1. Cd4Se3S in P-43m, +0.5% equibiaxial strain in (001): CHGNet 0.3.0 (machine-learned potential) mean atomic volume 29.0 A^3/atom
2. alpha-cristobalite GeO2 in P4_12_12: PBE mean atomic volume 15.7 A^3/atom [observed: GeO2 (P42/mnm): volume = 9.22 Å³/atom (diffraction)]
3. Cd2SeTe in P3m1, +3% equibiaxial strain in (0001): PBE+D3 mean atomic volume 32.7 A^3/atom
4. WBC in P-6m2: LDA mean atomic volume 8.8 A^3/atom
5. C15 Al2Ca: PET-MAD-S 1.6 (machine-learned potential) mean atomic volume 21.3 A^3/atom [observed: volume = 21.49 Å³/atom (diffraction)]
6. CaCsI2Br in Pmmm, +2% equibiaxial strain in (001): PBEsol mean atomic volume 42.0 A^3/atom
7. Ga2AsCl in Pmn2_1, +1% equibiaxial strain in (001): PET-MAD-S 1.6 (machine-learned potential) mean atomic volume 27.0 A^3/atom
8. YGaN2 in P3m1: r²SCAN mean atomic volume 14.8 A^3/atom
9. TiZrRuN3 in P3m1: PBEsol mean atomic volume 10.1 A^3/atom
10. CdGeI4 in Pm, uniaxially strained by -1.5% along [010]: PBE+D3(BJ) mean atomic volume 35.1 A^3/atom
11. TaNbS2Te2 in P-6m2, +1.5% biaxial strain in the (0001) plane: PBE+D3(BJ) mean atomic volume 21.5 A^3/atom
12. Cu3AsS4 in Pmn2_1, -0.5% equibiaxial strain in (001): PBE mean atomic volume 18.7 A^3/atom [observed: unstrained Cu3AsS4 (Pmn21): volume = 18.37 Å³/atom (diffraction)]
13. Hf3Si3N8 in P-6: PBEsol mean atomic volume 13.4 A^3/atom
14. CdZnS2 in R3m: LDA+U mean atomic volume 21.2 A^3/atom
15. CuPt-ordered In2PAs, external pressure of 1 GPa: PET-MAD-S 1.6 (machine-learned potential) mean atomic volume 26.6 A^3/atom
16. TiZr3O8 in C222, -0.75% equibiaxial strain in (100): MACE-MPA-0 (machine-learned potential) mean atomic volume 14.1 A^3/atom